First-principles data

Calculations on SrRaO2 [Fd-3m] with DFT-r2SCAN yield a net magnetic moment of 0.00 μB/atom. With r²SCAN+rVV10, we obtain for ordered Ba0.5Sr0.5Cu [P63mc] a net magnetic moment of 0.00 μB/atom. With r²SCAN+rVV10, we obtain for PdLi2F4 [P21/c] a volume of 10.6 Å³/atom. With DFT-r2SCAN, we obtain for YB3O6 (yttrium metaborate) [Ibam] a density of 3.69 g/cm³, an energy above competing phases of 0 meV/atom and a cohesive energy of 6.94 eV/atom. Calculations on Bi2SiO5 [Cmc21] with DFT-r2SCAN yield a computed least direct gap of 3.31 eV. Calculations on the RhIn (B2) system at a degree of In richness of 0.6 with VASP (PBEsol) yield a share of {100} facets of 15.1 %, a share of the leading facets of 48.3 % and a mean work function of 4.50 eV. With DFT-HSE06, we obtain for TlSe-type InGaSe2 [I4/mcm] a computed band gap of 0.11 eV. With VASP (PBEsol with hybrid band edges), we obtain for Ge–45% Si alloy with aluminum doping of 10^16.6 cm⁻³, grown at 600 °C under a hydrogen partial pressure of 10^−1 bar and post-annealed at 300 °C (remark: in holes, at the solubility limit) a log10 of the doping limit per cm³ of 19.19. With DFT-PBE, we obtain for the PbY3 (100) surface [Pm-3m] a surface energy of 0.87 J/m2. Calculations on Ta12Ge16Si8H [P1] (no spin) with DFT-r2SCAN yield a volume of 15.2 Å³/atom. Calculations on 0.12% Ta-doped Cu with 200 nm grains and Σ5(100) twist GBs with PBE segregation energy in McLean's isotherm yield a solute left in the grains of 0.084 at%. With DFT-PBE, we obtain for the RhNb (100) surface [Pmma] a surface energy of 2.13 J/m2. Calculations on YNaPo2 [P-3m1] with DFT-HSE06 yield a computed least direct gap of 2.31 eV. With VASP (PBEsol with hybrid band edges), we obtain for Si:B ([B] = 10^16.7 cm⁻³) grown at 1100 °C (remark: in holes, at the solubility limit) a log10 of the doping limit per cm³ of 19.78. Calculations on GeHMe2(NEt2), 120 °C with our DFT code (PBE-D3) yield a saddle energy on oxide of -0.07 eV, a reaction energy on oxide of -0.56 eV, a log10 of the selectivity for oxide of 9.62 and a log10 of the exposure that coats the hole, in Pa·s of 2.47. With DFT-PBE, we obtain for the (110) surface of AuPb2 [I4/mcm] a surface energy of 0.37 J/m2. With DFT-r2SCAN, we obtain for YZr4Si3 [Ama2] (no spin) a density of 5.53 g/cm³, a cohesive energy of 5.93 eV/atom and a states at Fermi level of 0.452 per eV per atom. Calculations on KCaAl6Si2 [P4/mmm] with DFT-PBE yield a net magnetic moment of 0.00 μB/atom. In experiments on NaMgH3 (Pnma), the volume is 11.38 Å³/atom (diffraction). With DFT-r2SCAN, we obtain for NaMgH3 (sodium magnesium hydride) [Pnma] a volume of 11.0 Å³/atom. With DFT-r2SCAN, we obtain for InIrLu [P-62m] a volume of 20.4 Å³/atom. With DFT-r2SCAN, we obtain for RhYAs [Pnma] (NSP calculation) a formation energy of -1.23 eV/atom. With DFT-HSE06, we obtain for Th3PoO8 [Pm-3m] a computed band gap of 3.56 eV. Calculations on Al2CrMoB2 [Amm2] with DFT-r2SCAN yield a formation energy of -0.38 eV/atom. With r²SCAN+rVV10, we obtain for the AgLiF6 (0001) surface [P-31c] a semilocal ionisation energy of 10.58 eV and a semilocal electron affinity of 8.60 eV.